Calculated properties

We ran DFT (LDA) on MnAuF6 in R-3 and found that its mean density of states in a window of roughly ±0.2 eV centred on EF is 0.645 states/eV per atom, its spin polarization ratio near the Fermi energy is 98.16 % and its maximum local spin moment is 2.396 μ_B.
We ran DFT (PBEsol) on Ta2AgO6 in P-1 (on the lattice of V2AgO6) and found that its index of refraction at 193 nm is 2.363 and its 193 nm extinction coefficient is 1.084.
We ran DFT (PBEsol) on LiNbO3 in C2/m and found that its Hill-averaged shear modulus GH is 39.69 GPa, its Young's modulus (Voigt–Reuss–Hill average) is 102.5 GPa, its Hill-averaged Poisson ratio is 0.291, its longitudinal wave velocity of the polycrystalline aggregate is 5.700 km/s and its transverse wave speed cT in a polycrystalline solid is 3.094 km/s. When LiNbO3 (R3c) is measured, the Young's modulus is 170 GPa, the Poisson's ratio is 0.25, the longitudinal speed of sound is 6.57 km/s (acoustic velocity for backward Brillouin scattering) and the transverse speed of sound is 3.57 km/s. When LiNbO3 (trigonal, R3c) is measured, the shear modulus is 66.86 GPa (single crystal, 298 K, Hill average of single-crystal constants, adiabatic, ultrasonic pulse).
When PdO2F2 in P-1 (+0.8% biaxial strain in the (100) plane) is calculated with rev-vdW-DF2, the energy difference ΔE with respect to the unstrained lattice is 0.299 meV/atom and the average in-plane stress (tensile positive) is 0.757 GPa.
When SrMg4O5 in C2/m (+3% biaxial strain in the (001) plane) is calculated with rigid-ion Morse (force field), the average volume per atom is 11.5 Å3/atom.
We ran DFT (PBEsol) on La2Cu4P3 in I-4m2 and found that its calculated density is 6.716 g cm⁻³, its ⟨dNN⟩ is 2.482 Å, its lattice parameter along the a axis is 3.999 Å, its unit-cell edge length c is 19.33 Å and its first-shell ⟨d⟩ at the Cu site is 2.403 Å.
We ran HSE06+D3 on C10H5Cl2NO2 in P-1 (at 2 GPa) and found that its lattice parameter along the a axis is 7.257 Å, its unit cell dimension b is 7.743 Å, its unit-cell edge length c is 8.517 Å, its calculated density is 1.939 g cm⁻³, its ⟨dNN⟩ is 1.237 Å and its shortest bond length from H to its first coordination sphere is 1.037 Å. When C10H5Cl2NO2 (P-1) is measured, a = 7.5, b = 8.402, c = 8.732 Å (single crystal, 173 K, single-crystal X-ray diffraction, on the paper's own axes).
We ran optB86b-vdW on ordered HfBr2.5Cl0.5 in Amm2 (remark: doubtful: it includes the strain energy of another functional's geometry) and found that its E_f is -1.66 eV atom⁻¹.
When V4Nb3 in R-3m is calculated with SG4, the mean density of states in a window of roughly ±0.2 eV centred on EF is 1.685 states/eV per atom.
We ran TASK on MnPtSe3S in Pm (spins parallel) and found that its maximum local spin moment is 3.682 μ_B.
When Al3P2As in C2/m (C2/m order) is calculated with hybrid DFT (HSE06) (remark: doubtful: it includes the strain energy of another functional's geometry), the total-energy difference E − E(ordered Immm) is 0.555 meV/atom.
We ran DFT (PBEsol) on ZrCo3Al2 in P4/mmm and found that its K0 is 179 GPa.
When K2MgCl2I2 in I4/mmm (at 0.5 GPa) is calculated with G0W0+BSE, the reflectance (589 nm) is 8.966 % and the index of refraction at 589 nm is 1.855.
We ran DFT (LDA) on BiNbO4 in C2/c and found that its calculated Eg is 2.51 eV. Experimentally, BiNbO4 (phase not stated) has a band gap of 2.6 eV.
We ran AM05 on CuCd2AlTe4 in I-42m and found that its calculated Eg is 0.91 eV.
We ran PET-MAD-S 1.6 (machine-learned potential) on KNaPo in P4/nmm and found that its lowest optical-branch frequency at the BZ center (negative for an imaginary mode) is 43.70 1/cm.